DFT (PBEsol) run on Au3GeSr2 in R-3m, No. 166, +1.5% biaxial strain in the (0001) plane (remark: without LO-TO splitting) finished: highest optical phonon frequency at Γ = 151 cm⁻¹
BEEF-vdW run on WMnFeAl in F-43m (remark: without LO-TO splitting) finished: highest optical phonon frequency at Γ = 350 cm⁻¹
PET-OMat-S (machine-learned potential) run on full-Heusler Co2FeGa (remark: without LO-TO splitting) finished: highest optical phonon frequency at Γ = 252 cm⁻¹
r2SCAN meta-GGA run on As2BGa in R3m, No. 160, at 7.5 GPa (remark: without LO-TO splitting) finished: highest optical phonon frequency at Γ = 686 cm⁻¹
r2SCAN meta-GGA run on CGe3Pb2Sn2 in Pmm2, No. 25 (remark: without LO-TO splitting) finished: highest optical phonon frequency at Γ = 403 cm⁻¹
r2SCAN meta-GGA run on Hg3ZnSe2Te2 in R3m (remark: without LO-TO splitting) finished: highest optical phonon frequency at Γ = 183 cm⁻¹
PET-OMat-S (machine-learned potential) run on Pt3Ta2 in I4/mmm, No. 139 (remark: without LO-TO splitting) finished: highest optical phonon frequency at Γ = 173 cm⁻¹
r2SCAN meta-GGA run on HfMgPd in P4/nmm, No. 129 (remark: without LO-TO splitting) finished: highest optical phonon frequency at Γ = 287 cm⁻¹
HSE06 hybrid DFT run on C4TaV3 in Pm-3m, No. 221 (remark: without LO-TO splitting) finished: highest optical phonon frequency at Γ = 791 cm⁻¹
DFT (PBEsol) run on Cu2ZnSnSeSTe2 in Cm (remark: without LO-TO splitting) finished: highest optical phonon frequency at Γ = 284 cm⁻¹
HSE06 hybrid DFT run on chalcopyrite copper aluminum disulfide, +1.5% biaxial strain in the (110) plane (remark: without LO-TO splitting) finished: highest optical phonon frequency at Γ = 433 cm⁻¹; vs lab value: unstrained CuAlS2 (I-42d): highest zone-centre phonon = 446 cm⁻¹ (single crystal, 300 K, Raman scattering)
PET-MAD-S 1.6 (machine-learned potential) run on AgLaSi in I41md, No. 109, -2.4% biaxial strain in the (001) plane (remark: without LO-TO splitting) finished: highest optical phonon frequency at Γ = 295 cm⁻¹
r²SCAN+D3(BJ) run on 2H-chromium disulfide in P63/mmc, No. 194, +3.6% shear strain between [11-20] and [0001] (remark: without LO-TO splitting) finished: highest optical phonon frequency at Γ = 523 cm⁻¹
DFT (PBEsol) run on O8TiZn6 in Fm-3m, No. 225, -0.75% uniaxial strain along [111] (remark: without LO-TO splitting) finished: highest optical phonon frequency at Γ = 611 cm⁻¹
HSE06 hybrid DFT run on BaNb2O6Sr in Fm-3m, No. 225, at 5 GPa (remark: without LO-TO splitting) finished: highest optical phonon frequency at Γ = 764 cm⁻¹
HSE06 hybrid DFT run on Ag2Al2STe3 in C2, No. 5, at 1.5 GPa (remark: without LO-TO splitting) finished: highest optical phonon frequency at Γ = 416 cm⁻¹
HSE06 hybrid DFT run on InB3Sb2As2 in Amm2, -3% biaxial strain in the (001) plane (remark: without LO-TO splitting) finished: highest optical phonon frequency at Γ = 649 cm⁻¹
PET-OMAD-S (machine-learned potential) run on S2SeTeZn4 in Cm, No. 8, on the lattice of Sn4S2SeTe (remark: without LO-TO splitting) finished: highest optical phonon frequency at Γ = 333 cm⁻¹
MACE-MPA-0 (machine-learned potential) run on hcp cadmium, -0.75% uniaxial strain along [11-20] (remark: without LO-TO splitting) finished: highest optical phonon frequency at Γ = 84 cm⁻¹
DFT (PBEsol) run on Ba3O2Se in P-3m1, No. 164 (remark: without LO-TO splitting) finished: highest optical phonon frequency at Γ = 340 cm⁻¹
DFT (PBEsol) run on CdHgSe4Zn2 in P-42m, No. 111 (remark: without LO-TO splitting) finished: highest optical phonon frequency at Γ = 203 cm⁻¹
PET-OMat-S (machine-learned potential) run on Mg3La3AlGa2Si3 in C2 (remark: without LO-TO splitting) finished: highest optical phonon frequency at Γ = 329 cm⁻¹
r2SCAN meta-GGA run on AlHfNbO6 in P-31c (remark: without LO-TO splitting) finished: highest optical phonon frequency at Γ = 741 cm⁻¹
SevenNet-l3i5+D3(BJ) (machine-learned potential) run on AgAuS in P21/m, No. 11 (remark: without LO-TO splitting) finished: highest optical phonon frequency at Γ = 319 cm⁻¹